Computed values

PbGe₂Cl₆ [C2/m], uniaxial strain ε = -2% along [100] | r2SCAN+rVV10 | volume per atom 31.1 Å3/atom
ZrTaSTe₃ [P3m1], biaxially strained by +3% in the (0001) plane | SCAN+rVV10 | volume per atom 27.5 Å3/atom
Ni3FeS4 [I-42m] | r²SCAN | volume per atom 15.5 Å3/atom
NaGaCl3Br [Cm], Cm order with 44% unlike pairs | PBEsol | volume per atom 29.6 Å3/atom
CoCuInSb [P2/m], uniaxial strain ε = +0.8% along [010] | MACE-MPA-0 (machine-learned potential) | volume per atom 18.1 Å3/atom
Zr₃InN [Pm-3m] | PET-OMat-S (machine-learned potential) | volume per atom 18.4 Å3/atom
MnPt₂Sn [Fm-3m] | LDA | volume per atom 15.6 Å3/atom
Ag3AlF8 [C222], -2% uniaxial strain along [100] | PET-MAD-S 1.6 (machine-learned potential) | volume per atom 15.1 Å3/atom
D019 Co3Pt [P63/mmc], spins parallel | PBEsol | volume per atom 11.7 Å3/atom
PbO₂ [I4₁/amd], biaxially strained by +3% in the (100) plane | PBEsol | volume per atom 16.7 Å3/atom; vs lab value: unstrained PbO2 (P42/mnm): volume 13.88 Å³/atom (diffraction)
Ti₃MoCo₂Si₃ [Amm2], biaxially strained by -2% in the (001) plane | MACE-MPA-0 (machine-learned potential) | volume per atom 13.3 Å3/atom
PtO [P4₂/m] | MACE-MPA-0 (machine-learned potential) | volume per atom 12.4 Å3/atom; vs lab value: PtO (P42/mmc): volume 12.34 Å³/atom (diffraction)
VZrCN [R3m], uniaxial strain ε = +0.5% along [0001] | SevenNet-l3i5 (machine-learned potential) | volume per atom 10.7 Å3/atom
Ti₂NbCo₆Ni₃ [R3m], biaxially strained by -0.5% in the (11-20) plane | PET-OMat-S (machine-learned potential) | volume per atom 11.7 Å3/atom
Pd3S [Cmcm], +3% uniaxial strain along [100] | PBEsol | volume per atom 15.1 Å3/atom
K₂HfCu₂S₄ [C2/m] | HSE06 | volume per atom 20.8 Å3/atom